Simulation summary

At the v2-sregTM level, Mn4NiAl5 in P4/mmm shows a magnetic moment of 1.0 μB/atom. When Ni0.2Mn0.8Al (alloy, Pm-3m) is measured, the saturation moment per atom is 0.62 μB (4 K, vibrating sample magnetometry).
At the hybrid DFT (HSE06) level, Ni2Cu4Al in R3m (-2.4% biaxial strain in the (0001) plane) shows a magnetic moment of 0.2 μB/atom.
At the DFT (PBEsol) level, BeMnO2 in #122 (with the lattice vectors of BeCdO2) shows a magnetic moment of 1.2 μB/atom.
At the hybrid DFT (HSE06) level, ZrMn6GaSi5 in #187 shows a magnetic moment of 1.7 μB/atom.